FeIr3 (space group P63/mmc), on the lattice of WIr3
functional: PBEsol+SOC
electronic density of states near the Fermi level (within about 0.2 eV): 1.237 states/eV per atom
highest spin moment of any atom: 2.635 μ_B
largest magnitude of the atomic orbital moment μ$_L$: 0.132 μ_B

orthorhombic Al$_2$PN (space group Amm2, no. 38)
functional: RPA@r2SCAN
formation energy from the elements: -0.58 eV per atom

monoclinic AgZnGaS$_3$ (space group Cm, no. 8), +2% biaxial strain parallel to (001), zero out-of-plane strain
functional: r²SCAN
effective mass of electrons: 0.18 m₀

hexagonal Pt$_2$GeSi$_2$ (space group P6$_3$/mmc, no. 194)
functional: LDA
formation energy from the elements: -0.56 eV per atom

Zr2Ir3CuSi4 (space group P-4m2), +3% biaxial strain in the (001) plane
functional: optPBE-vdW
electronic density of states near the Fermi level (within about 0.2 eV): 0.533 states/eV per atom
average in-plane stress (tensile positive): 3.425 GPa

triclinic C$_2$Cl$_{16}$Si$_6$ (space group P-1, no. 2)
functional: GW (G₀W₀@r2SCAN)
calculated minimum direct band gap: 7.651 eV

orthorhombic Ti$_3$Ta$_2$NbGe$_4$ (space group Amm2, no. 38)
functional: r²SCAN
average volume per atom: 16.2 Å³/atom

orthorhombic Pt$_2$Co$_5$Cu (space group Cmmm, no. 65)
functional: PBEsol+DMFT
long-time d-shell moment in the paramagnet (maximum over sites): 0.970 μ_B
instantaneous d-shell moment (maximum over sites): 1.683 μ_B
mass enhancement factor: 2.397

tetragonal Ni$_2$AgCuIn$_8$ (space group P422, no. 89)
functional: HSE
electronic density of states near the Fermi level (within about 0.4 eV): 0.369 states/eV per atom

HfFe2B2 (space group I4/mmm)
functional: LDA
calculated band-gap energy: 0.00 eV

cubic CoIrAl (space group F-43m, no. 216)
functional: PBEsol+DMFT
long-time d-shell moment in the paramagnet (maximum over sites): 1.669 μ_B
instantaneous d-shell moment (maximum over sites): 1.936 μ_B
mass enhancement factor: 6.279

tetragonal Al$_4$PAsSb$_2$ (space group I-42m, no. 121)
functional: r²SCAN
calculated band-gap energy: 1.30 eV

monoclinic Bi$_4$As$_3$Se (space group Pm, no. 6)
functional: r²SCAN
average volume per atom: 28.5 Å³/atom

tetragonal MnTiMoCo (space group P4mm, no. 99)
functional: PET-OMat-S (machine-learned potential)
elastic modulus C$_{44}$: 67.80 GPa
polycrystalline Poisson's ratio ν (Hill average): 0.296
v$_L$ (polycrystal): 5.637 km/s
aggregate shear-wave velocity V$_S$: 3.034 km/s
θ$_D$ from elastic constants: 423.4 K

TiCl2 (space group Fmm2), +1% biaxial strain in the (010) plane
functional: LDA
harmonic mean of the directional hole effective masses: 1.200 m₀
strain energy E$_s$: 1.808 meV per atom
average in-plane stress (tensile positive): 1.845 GPa

ScIn2Te4 (space group Imma)
functional: r²SCAN
calculated band-gap energy: 0.00 eV

trigonal Al$_3$B$_3$N$_3$SbP$_2$ (space group P31m, no. 157), +1.5% biaxial strain parallel to (0001), zero out-of-plane strain
functional: TASK
calculated minimum direct band gap: 1.311 eV

rhombohedral InGa$_3$As$_3$Sb (space group R3m, no. 160)
functional: MACE-MPA-0 (machine-learned potential)
VRH shear modulus G: 20.77 GPa
VRH-averaged elastic modulus E: 54.43 GPa
elastic modulus C$_{11}$: 76.98 GPa
elastic modulus C$_{12}$: 29.94 GPa
elastic modulus C$_{13}$: 30.07 GPa
elastic modulus C$_{33}$: 98.89 GPa

tetragonal Ru$_2$Al$_3$ (space group I4/mmm, no. 139), (001) biaxial strain, ε = -1%
functional: OFR2
electronic density of states near the Fermi level (within about 0.2 eV): 0.271 states/eV per atom
strain energy E$_s$: 3.458 meV per atom
average in-plane stress (tensile positive): -3.921 GPa

hexagonal Nb$_6$ZnBi$_2$ (space group P-62m, no. 189)
functional: r2SCAN+SOC
electronic density of states near the Fermi level (within about 0.2 eV): 0.615 states/eV per atom

TaMoN (space group P4/nmm)
functional: HSE
calculated band-gap energy: 0.00 eV

monoclinic C$_{10}$H$_8$I$_2$N$_2$Pt (space group C2/c, no. 15)
functional: r2SCAN+D3(BJ)
average volume per atom: 12.8 Å³/atom
expt.: volume 13.24 Å³/atom (295 K, diffraction)

monoclinic CsKTi$_2$O$_{12}$I$_2$ (space group C2, no. 5)
functional: GGA-PBEsol
average volume per atom: 16.5 Å³/atom

monoclinic Fe$_8$Al$_2$Si (space group C2/m, no. 12), ferromagnetic configuration
functional: rMS-RPBEl
electronic density of states near the Fermi level (within about 0.4 eV): 0.793 states/eV per atom
near-E$_F$ spin polarization: -17.97 %
highest spin moment of any atom: 2.199 μ_B

CeNi2P2 (space group I4/mmm)
functional: GGA-PBEsol
average volume per atom: 14.1 Å³/atom

tetragonal PtVGeSi (space group P4mm, no. 99)
functional: GGA-PBEsol
formation energy from the elements: -0.35 eV per atom

tetragonal HfZr$_3$O$_8$ (space group I-42m, no. 121), (100) biaxial strain, ε = +1.5%
functional: GGA-PBEsol
calculated band-gap energy: 4.07 eV

Li2SiSeO6 (space group R3), on the lattice of Li2SiTeO6
functional: GGA-PBEsol
effective mass of electrons: 0.71 m₀

trigonal InScPt$_2$Ga$_2$ (space group P-3m1, no. 164)
functional: WC
electronic density of states near the Fermi level (within about 0.2 eV): 0.457 states/eV per atom

trigonal TeAs$_2$ (space group P-3m1, no. 164), uniaxial strain ∥ [1-100]: +0.75%
functional: HSE06+D3(BJ)
calculated band-gap energy: 0.00 eV

rhombohedral InGa$_5$B$_2$N$_8$ (space group R3m, no. 160)
functional: r²SCAN
effective mass of electrons: 0.27 m₀

orthorhombic Ba$_2$HfSnS$_6$ (space group Pmn2$_1$, no. 31)
functional: M05-2X
calculated minimum direct band gap: 4.715 eV